{"formula": "NaVOBr3Cl", "sg": "P1", "xc": "PBEsol+DMFT", "calculated bandgap [eV]": 0.66}
{"formula": "CuGaO4Sn2", "sg": "C2/m", "case": "+2% uniaxial deformation along [001]", "xc": "HSE06", "lowest optical-branch frequency at the BZ center (negative for an imaginary mode) [cm-1]": 76.82}
{"formula": "BaLa3Zn2", "sg": "P4mm", "xc": "GGA-PBEsol", "heat of formation [eV per atom]": -0.14}
{"formula": "matlockite-type FISr", "xc": "GGA-PBEsol", "remark": "without LO-TO splitting", "ω_max(Γ) [cm-1]": 289}
{"formula": "FeB", "sg": "Cmcm", "case": "+2.25% shear strain between [100] and [001]", "xc": "rVV10+SOC", "electronic DOS in a window of about ±0.2 eV centered on the Fermi energy [states/eV per atom]": 0.754, "highest spin magnetic moment among all atomic sites [μ_B]": 1.494, "maximum magnitude of the site-projected orbital moment [μ_B]": 0.026, "experimental value": "unstrained FeB (Pnma): ordered moment = 1.1 μB (for Fe, 4 K, magnetisation)"}
{"formula": "Ag2AuPd9", "sg": "P-3m1", "xc": "r²SCAN", "heat of formation [eV per atom]": -0.05}
{"formula": "Hf2Sc9Zr", "sg": "Immm", "xc": "r²SCAN", "lowest optical-branch frequency at the BZ center (negative for an imaginary mode) [cm-1]": 70.71}
{"formula": "SbScSe", "sg": "P4/nmm", "case": "+4.5% uniaxial deformation along [001]", "xc": "GGA-PBEsol", "remark": "without LO-TO splitting", "ω_max(Γ) [cm-1]": 264}
{"formula": "PdSe8SrV2", "sg": "P-3", "xc": "r²SCAN", "calculated bandgap [eV]": 0.40}
{"formula": "CuInGeS4", "sg": "I-4", "case": "+3% biaxial strain in the (100) plane, other dimensions held", "xc": "r²SCAN", "εs": 9.7}
{"formula": "HfMgN4Sc2", "sg": "P2/m", "xc": "HSE06", "V/N [Å3/atom]": 11.2}
{"formula": "AuNi4", "sg": "R-3m", "xc": "LDA", "electronic DOS in a window of about ±0.2 eV centered on the Fermi energy [states/eV per atom]": 1.653, "spin polarization P close to the Fermi level [%]": -75.85, "highest spin magnetic moment among all atomic sites [μ_B]": 0.629}